First-principles data

ordered Zr2.5Ti0.5O in P222_1, no. 17 / PBEsol, harmonic / lowest non-acoustic phonon frequency at Γ using the PBEsol functional (negative values denote imaginary modes) 71 cm^-1 / PBEsol wavenumber of the highest mode at q = 0 with no LO-TO correction 465 cm^-1 / lowest phonon frequency at cell-doubling q-points (PBEsol, negative if imaginary) 36 cm^-1 / PBEsol frequency of the most unstable phonon mode (negative, or 0 if no mode is unstable) 0 cm^-1 / maximum lattice vibrational frequency at the PBEsol level 471 cm^-1 / mean vibrational frequency calculated with the PBEsol functional 237 cm^-1
GaGe2KS6 in P1, no. 1 / PBEsol, harmonic / lowest non-acoustic phonon frequency at Γ using the PBEsol functional (negative values denote imaginary modes) 58 cm^-1 / PBEsol wavenumber of the highest mode at q = 0 with no LO-TO correction 403 cm^-1 / lowest phonon frequency at cell-doubling q-points (PBEsol, negative if imaginary) 32 cm^-1 / maximum lattice vibrational frequency at the PBEsol level 422 cm^-1 / mean vibrational frequency calculated with the PBEsol functional 208 cm^-1 / top-to-bottom frequency ratio of the lowest-lying gap in the PBEsol phonon spectrum (1 when there is no gap) 1.56
yttria (Y2O3) in R-3c, no. 167 / PBEsol, harmonic / lowest non-acoustic phonon frequency at Γ using the PBEsol functional (negative values denote imaginary modes) 151 cm^-1 / PBEsol wavenumber of the highest mode at q = 0 with no LO-TO correction 578 cm^-1 / lowest phonon frequency at cell-doubling q-points (PBEsol, negative if imaginary) 91 cm^-1 / PBEsol frequency of the most unstable phonon mode (negative, or 0 if no mode is unstable) 0 cm^-1 / maximum lattice vibrational frequency at the PBEsol level 613 cm^-1 / mean vibrational frequency calculated with the PBEsol functional 307 cm^-1 [lab value: Y2O3 (Ia-3): highest zone-centre phonon 592 cm⁻¹ (powder, Raman)]
AgAuHg2O4 in P-1, no. 2 / PBEsol, harmonic / lowest non-acoustic phonon frequency at Γ using the PBEsol functional (negative values denote imaginary modes) 46 cm^-1 / PBEsol wavenumber of the highest mode at q = 0 with no LO-TO correction 595 cm^-1 / lowest phonon frequency at cell-doubling q-points (PBEsol, negative if imaginary) 26 cm^-1 / PBEsol frequency of the most unstable phonon mode (negative, or 0 if no mode is unstable) 0 cm^-1 / maximum lattice vibrational frequency at the PBEsol level 634 cm^-1 / mean vibrational frequency calculated with the PBEsol functional 255 cm^-1
Li7Pd in P-6m2, no. 187 / PBEsol, harmonic / lowest non-acoustic phonon frequency at Γ using the PBEsol functional (negative values denote imaginary modes) 84 cm^-1 / PBEsol wavenumber of the highest mode at q = 0 with no LO-TO correction 415 cm^-1 / lowest phonon frequency at cell-doubling q-points (PBEsol, negative if imaginary) 38 cm^-1 / PBEsol frequency of the most unstable phonon mode (negative, or 0 if no mode is unstable) 0 cm^-1 / maximum lattice vibrational frequency at the PBEsol level 423 cm^-1 / mean vibrational frequency calculated with the PBEsol functional 236 cm^-1
CdLu2O6Ti in R3, no. 146 / PBEsol, harmonic / lowest non-acoustic phonon frequency at Γ using the PBEsol functional (negative values denote imaginary modes) 93 cm^-1 / PBEsol wavenumber of the highest mode at q = 0 with no LO-TO correction 644 cm^-1 / lowest phonon frequency at cell-doubling q-points (PBEsol, negative if imaginary) 63 cm^-1 / PBEsol frequency of the most unstable phonon mode (negative, or 0 if no mode is unstable) 0 cm^-1 / maximum lattice vibrational frequency at the PBEsol level 676 cm^-1 / mean vibrational frequency calculated with the PBEsol functional 316 cm^-1
AgRbSe in P6_3/mmc, no. 194, element: Ag / PBEsol, harmonic / lowest non-acoustic phonon frequency at Γ using the PBEsol functional (negative values denote imaginary modes) 42 cm^-1 / PBEsol wavenumber of the highest mode at q = 0 with no LO-TO correction 155 cm^-1 / lowest phonon frequency at cell-doubling q-points (PBEsol, negative if imaginary) 26 cm^-1 / PBEsol frequency of the most unstable phonon mode (negative, or 0 if no mode is unstable) 0 cm^-1 / maximum lattice vibrational frequency at the PBEsol level 190 cm^-1 / mean vibrational frequency calculated with the PBEsol functional 93 cm^-1
LiTbMgHg4 in I-4m2 / PBEsol, harmonic / lowest non-acoustic phonon frequency at Γ using the PBEsol functional (negative values denote imaginary modes) 35 cm^-1 / PBEsol wavenumber of the highest mode at q = 0 with no LO-TO correction 413 cm^-1 / lowest phonon frequency at cell-doubling q-points (PBEsol, negative if imaginary) 29 cm^-1 / PBEsol frequency of the most unstable phonon mode (negative, or 0 if no mode is unstable) 0 cm^-1 / maximum lattice vibrational frequency at the PBEsol level 413 cm^-1 / mean vibrational frequency calculated with the PBEsol functional 123 cm^-1
PRuTh in P6_3/mmc, no. 194 / PBEsol, harmonic / lowest non-acoustic phonon frequency at Γ using the PBEsol functional (negative values denote imaginary modes) 75 cm^-1 / PBEsol wavenumber of the highest mode at q = 0 with no LO-TO correction 340 cm^-1 / lowest phonon frequency at cell-doubling q-points (PBEsol, negative if imaginary) -70 cm^-1 / PBEsol frequency of the most unstable phonon mode (negative, or 0 if no mode is unstable) -70 cm^-1 / maximum lattice vibrational frequency at the PBEsol level 356 cm^-1
LuNi4P2 in P4_2/mnm, no. 136 / PBEsol, harmonic / lowest non-acoustic phonon frequency at Γ using the PBEsol functional (negative values denote imaginary modes) 101 cm^-1 / PBEsol wavenumber of the highest mode at q = 0 with no LO-TO correction 383 cm^-1 / lowest phonon frequency at cell-doubling q-points (PBEsol, negative if imaginary) 74 cm^-1 / PBEsol frequency of the most unstable phonon mode (negative, or 0 if no mode is unstable) 0 cm^-1 / maximum lattice vibrational frequency at the PBEsol level 405 cm^-1 / mean vibrational frequency calculated with the PBEsol functional 224 cm^-1
AuS2Tl in P4/mbm, no. 127, element: Tl / PBEsol, harmonic / lowest non-acoustic phonon frequency at Γ using the PBEsol functional (negative values denote imaginary modes) -19 cm^-1 / PBEsol wavenumber of the highest mode at q = 0 with no LO-TO correction 323 cm^-1 / lowest phonon frequency at cell-doubling q-points (PBEsol, negative if imaginary) -14 cm^-1 / PBEsol frequency of the most unstable phonon mode (negative, or 0 if no mode is unstable) -19 cm^-1 / maximum lattice vibrational frequency at the PBEsol level 336 cm^-1
NaInSe2 in I4/mcm, element: Na / PBEsol, harmonic / lowest non-acoustic phonon frequency at Γ using the PBEsol functional (negative values denote imaginary modes) 54 cm^-1 / PBEsol wavenumber of the highest mode at q = 0 with no LO-TO correction 235 cm^-1 / lowest phonon frequency at cell-doubling q-points (PBEsol, negative if imaginary) 33 cm^-1 / PBEsol frequency of the most unstable phonon mode (negative, or 0 if no mode is unstable) 0 cm^-1 / maximum lattice vibrational frequency at the PBEsol level 238 cm^-1 / mean vibrational frequency calculated with the PBEsol functional 117 cm^-1
tetragonal thallium indium ditelluride, element: Tl / PBEsol, harmonic / lowest non-acoustic phonon frequency at Γ using the PBEsol functional (negative values denote imaginary modes) 23 cm^-1 / PBEsol wavenumber of the highest mode at q = 0 with no LO-TO correction 182 cm^-1 / lowest phonon frequency at cell-doubling q-points (PBEsol, negative if imaginary) 17 cm^-1 / PBEsol frequency of the most unstable phonon mode (negative, or 0 if no mode is unstable) 0 cm^-1 / maximum lattice vibrational frequency at the PBEsol level 182 cm^-1 / mean vibrational frequency calculated with the PBEsol functional 80 cm^-1
cubic cesium tin tribromide / PBEsol, harmonic / lowest non-acoustic phonon frequency at Γ using the PBEsol functional (negative values denote imaginary modes) 12 cm^-1 / PBEsol wavenumber of the highest mode at q = 0 with no LO-TO correction 73 cm^-1 / lowest phonon frequency at cell-doubling q-points (PBEsol, negative if imaginary) -23 cm^-1 / PBEsol frequency of the most unstable phonon mode (negative, or 0 if no mode is unstable) -23 cm^-1 / maximum lattice vibrational frequency at the PBEsol level 174 cm^-1 / octahedral tilt mode frequency (PBEsol, negative if imaginary) -23 cm^-1
YUAs2 in R-3m / PBEsol, harmonic / lowest non-acoustic phonon frequency at Γ using the PBEsol functional (negative values denote imaginary modes) 123 cm^-1 / PBEsol wavenumber of the highest mode at q = 0 with no LO-TO correction 213 cm^-1 / lowest phonon frequency at cell-doubling q-points (PBEsol, negative if imaginary) 62 cm^-1 / PBEsol frequency of the most unstable phonon mode (negative, or 0 if no mode is unstable) 0 cm^-1 / maximum lattice vibrational frequency at the PBEsol level 213 cm^-1 / mean vibrational frequency calculated with the PBEsol functional 149 cm^-1
Cl5LiTl4 in P4/m, no. 83, element: Li / PBEsol, harmonic / lowest non-acoustic phonon frequency at Γ using the PBEsol functional (negative values denote imaginary modes) 18 cm^-1 / PBEsol wavenumber of the highest mode at q = 0 with no LO-TO correction 298 cm^-1 / lowest phonon frequency at cell-doubling q-points (PBEsol, negative if imaginary) 9 cm^-1 / PBEsol frequency of the most unstable phonon mode (negative, or 0 if no mode is unstable) 0 cm^-1 / maximum lattice vibrational frequency at the PBEsol level 327 cm^-1 / mean vibrational frequency calculated with the PBEsol functional 98 cm^-1
LaO2Tl in R-3m, no. 166 / PBEsol, harmonic / lowest non-acoustic phonon frequency at Γ using the PBEsol functional (negative values denote imaginary modes) 33 cm^-1 / PBEsol wavenumber of the highest mode at q = 0 with no LO-TO correction 457 cm^-1 / lowest phonon frequency at cell-doubling q-points (PBEsol, negative if imaginary) 15 cm^-1 / PBEsol frequency of the most unstable phonon mode (negative, or 0 if no mode is unstable) 0 cm^-1 / maximum lattice vibrational frequency at the PBEsol level 529 cm^-1 / mean vibrational frequency calculated with the PBEsol functional 201 cm^-1
Ag2F2K in R-3m, no. 166, element: Ag / PBEsol, harmonic / lowest non-acoustic phonon frequency at Γ using the PBEsol functional (negative values denote imaginary modes) 56 cm^-1 / PBEsol wavenumber of the highest mode at q = 0 with no LO-TO correction 338 cm^-1 / lowest phonon frequency at cell-doubling q-points (PBEsol, negative if imaginary) 27 cm^-1 / PBEsol frequency of the most unstable phonon mode (negative, or 0 if no mode is unstable) 0 cm^-1 / maximum lattice vibrational frequency at the PBEsol level 338 cm^-1 / mean vibrational frequency calculated with the PBEsol functional 146 cm^-1
KO5RbSrW in P4/nmm, no. 129 / PBEsol, harmonic / lowest non-acoustic phonon frequency at Γ using the PBEsol functional (negative values denote imaginary modes) 51 cm^-1 / PBEsol wavenumber of the highest mode at q = 0 with no LO-TO correction 857 cm^-1 / lowest phonon frequency at cell-doubling q-points (PBEsol, negative if imaginary) -39 cm^-1 / PBEsol frequency of the most unstable phonon mode (negative, or 0 if no mode is unstable) -39 cm^-1 / maximum lattice vibrational frequency at the PBEsol level 874 cm^-1
O6Sc2UY in Pmc2_1, no. 26 / PBEsol, harmonic / lowest non-acoustic phonon frequency at Γ using the PBEsol functional (negative values denote imaginary modes) 66 cm^-1 / PBEsol wavenumber of the highest mode at q = 0 with no LO-TO correction 571 cm^-1 / lowest phonon frequency at cell-doubling q-points (PBEsol, negative if imaginary) 44 cm^-1 / PBEsol frequency of the most unstable phonon mode (negative, or 0 if no mode is unstable) 0 cm^-1 / maximum lattice vibrational frequency at the PBEsol level 577 cm^-1 / mean vibrational frequency calculated with the PBEsol functional 302 cm^-1
BiLaO6Ra2 in R-3, no. 148 / PBEsol, harmonic / lowest non-acoustic phonon frequency at Γ using the PBEsol functional (negative values denote imaginary modes) 15 cm^-1 / PBEsol wavenumber of the highest mode at q = 0 with no LO-TO correction 635 cm^-1 / lowest phonon frequency at cell-doubling q-points (PBEsol, negative if imaginary) 42 cm^-1 / PBEsol frequency of the most unstable phonon mode (negative, or 0 if no mode is unstable) 0 cm^-1 / maximum lattice vibrational frequency at the PBEsol level 636 cm^-1 / mean vibrational frequency calculated with the PBEsol functional 234 cm^-1
NaBeF3 in P21/c, element: Be / PBEsol, harmonic / lowest non-acoustic phonon frequency at Γ using the PBEsol functional (negative values denote imaginary modes) 59 cm^-1 / PBEsol wavenumber of the highest mode at q = 0 with no LO-TO correction 963 cm^-1 / lowest phonon frequency at cell-doubling q-points (PBEsol, negative if imaginary) 40 cm^-1 / PBEsol frequency of the most unstable phonon mode (negative, or 0 if no mode is unstable) 0 cm^-1 / maximum lattice vibrational frequency at the PBEsol level 1055 cm^-1 / mean vibrational frequency calculated with the PBEsol functional 348 cm^-1
BaCeO3 in R-3 / PBEsol, harmonic / lowest non-acoustic phonon frequency at Γ using the PBEsol functional (negative values denote imaginary modes) 97 cm^-1 / PBEsol wavenumber of the highest mode at q = 0 with no LO-TO correction 546 cm^-1 / lowest phonon frequency at cell-doubling q-points (PBEsol, negative if imaginary) 25 cm^-1 / PBEsol frequency of the most unstable phonon mode (negative, or 0 if no mode is unstable) 0 cm^-1 / maximum lattice vibrational frequency at the PBEsol level 553 cm^-1 / mean vibrational frequency calculated with the PBEsol functional 243 cm^-1
In2Ir3S2 in R-3m, no. 166 / PBEsol, harmonic / lowest non-acoustic phonon frequency at Γ using the PBEsol functional (negative values denote imaginary modes) 39 cm^-1 / PBEsol wavenumber of the highest mode at q = 0 with no LO-TO correction 444 cm^-1 / lowest phonon frequency at cell-doubling q-points (PBEsol, negative if imaginary) 31 cm^-1 / PBEsol frequency of the most unstable phonon mode (negative, or 0 if no mode is unstable) 0 cm^-1 / maximum lattice vibrational frequency at the PBEsol level 444 cm^-1 / mean vibrational frequency calculated with the PBEsol functional 171 cm^-1